rigid-ion Morse (force field) gives BaSc₂Si₂O₈ (P3̄) (remark: doubtful: it relaxed to a cell whose proportions differ from the given one's by over 8%) a B_0 of 61 GPa.

HSE06@PBE gives Pb₂SeTe (P4mm) (+0.5% [001] uniaxial strain) a calculated band-gap energy of 0.75 eV. When unstrained PbSe0.5Te0.5 (alloy, Fm-3m) is measured, the band gap is 0.3 eV (300 K, optical gap).

PBE gives PtIrAgCu (P3m1) an enthalpy of formation of 0.15 eV per atom.

SevenNet-0 (machine-learned potential) predicts that Nb₄CN₂ (I4/mmm) has a second-order elastic constant C44 of 57.98 GPa.

HSE06@PBE predicts that wurtzite zinc telluride (P6₃mc) (+0.5% (0001) biaxial strain) has a calculated lowest direct band-gap energy E_dir of 1.903 eV. When ZnTe (P63mc) is measured, the band gap is 2.3 eV (nanostructure, micro-photoluminescence of single nanowires at room temperature).

WC predicts that Th2Ge (I4/mcm) has an electronic DOS in a window of about ±0.2 eV centered on the Fermi energy of 0.730 states/eV per atom.

r2SCAN gives SrAg₂Ga (R3̄m) an enthalpy of formation of -0.27 eV per atom.

PBEsol predicts that Sb₂Hf₂O₇ (Fd3̄m) has a conduction-band effective mass of 0.47 m0.

PET-OMAD-S+D3(BJ) (machine-learned potential) gives carobbiite (potassium fluoride) (-2% [001] uniaxial strain) an atomic volume of 17.6 Å^3/atom. When unstrained KF (Fm-3m) is measured, the volume is 19.11 Å³/atom (diffraction).

HSE06@PBE predicts that Ca3CdO4 (Cmmm) (-1.5% uniaxial strain along [100]) has a calculated band-gap energy of 4.29 eV.

HSEsol predicts that RbZnF₃ (rubidium zinc fluoride) (Pm3̄m) (same cell size and shape as RbCdF₃) has a calculated lowest direct band-gap energy E_dir of 5.872 eV.

PBEsol predicts that NaLiAl₂Se₄ (C222₁) has a lattice parameter a of 9.136 Å, a b of 9.609 Å, a unit cell dimension c of 9.165 Å, a calculated density of 3.300 g/cc and an average nearest-neighbor distance ⟨d_NN⟩ of 2.452 Å.